Calculated properties

| compound | space group | case | method | remark | result | expt. |
|---|---|---|---|---|---|---|
| Ta₃Re₄Al | I4/mmm | (104)-oriented surface | DFT (r2SCAN) | - | work function φ 4.30 eV | - |
| Ba₂ScGaSe₅ | Cmc2₁ | - | DFT (r2SCAN) | - | ΔEf -1.85 eV/atom | - |
| Ca₂Th₂Ge₃ | I2₁3 | - | DFT (r2SCAN) | - | volume per atom 27.2 A^3/atom | - |
| La4IrCu2Si3HBr | P3m1 | - | DFT (r2SCAN) | - | ΔEf -0.93 eV/atom | - |
| Co₂GaGe₂ | P3̄m1 | - | DFT (r2SCAN) | - | shear modulus 65.5 GPa; elastic modulus 172 GPa | - |
| scandium(III) telluride | C2/c | - | DFT (r2SCAN) | - | volume per atom 30.3 A^3/atom | Sc2Te3 (Fddd): volume = 29.41 Å³/atom (298 K, diffraction) |
| Ga₂AlS₄ | R3̄m | - | r2SCAN+rVV10 | - | crystallographic density Dx 3.43 g/cm³; energy relative to competing phases 19 meV atom⁻¹; cohesive energy 4.10 eV/atom | - |
| ZnSc₃GaAl₂O₁₀ | C2/c | - | DFT (r2SCAN) | - | energy relative to competing phases 39 meV atom⁻¹ | - |
| Ta₂FeAl₃ | P6₃/mmc | - | DFT (r2SCAN) | - | maximum local magnetic moment 2.19 μ_B; μ_0M_s 0.00 T; Fermi-level spin polarization magnitude 0.00 %; energy of the lowest non-ferromagnetic order relative to the ferromagnetic state -46 meV per magnetic atom | - |
| RaHfN₂ | Pna2₁ | neutral N vacancy defect (Vac(N)), under nitrogen-rich conditions | DFT (r2SCAN) | - | energy of formation 4.07 eV | - |
| Ru₄SbAs₃ | Pm | - | DFT (r2SCAN) | - | crystallographic density Dx 9.68 g/cm³; energy relative to competing phases 67 meV atom⁻¹; cohesive energy 4.77 eV/atom; electronic DOS g(EF) 0.18 per eV per atom | - |
| La₄Gd₁₂Al₁₆O₄₇ | Pm | - | hybrid DFT (HSE06) | - | calculated VBM–CBM gap 2.86 eV | - |
| NaLiV2Mo2O12 | C2/m | - | r2SCAN+rVV10 | the magnetic order is undecided | net spin moment 0.02 μ_B/atom | - |
| Y₇Al₁₆NbN₂₄ | Pm | - | r2SCANh | the magnetic order is undecided | net spin moment 0.04 μ_B/atom | - |
| HgBe₄Te₅ | I4̄ | interstitial H (Hᵢ) | r2SCAN+rVV10, against HSE06's band edges | - | donor ionisation energy (EC − ED) 1.70 eV; acceptor charge transition level referenced to the VBM 0.84 eV; depth ΔE of the deepest defect level from the closer of Ec and Ev 0.84 eV; H⁺ interstitial formation energy at the valence band edge 1.26 eV | - |
| PdBe₄Zn | Pmma | - | DFT (r2SCAN) | - | volume per atom 9.8 A^3/atom | - |